Simulation summary

PET-MAD-S 1.6 (machine-learned potential) predicts that TlInSe2 [I4/mcm, #140] has a cell volume per atom of 29 Å³/atom. Measurements on TlInSe2 (I4/mcm) find a volume of 27.90 Å³/atom (diffraction).
DFT (PBE) gives Hf on the Zr site (HfZr) (site 1 of 2) in ZrSiC2 [P3m1, #156] (1 of 8 replaced) (remark: doubtful: it includes the strain energy of another functional's geometry) a ΔE_sub of -0.1 eV.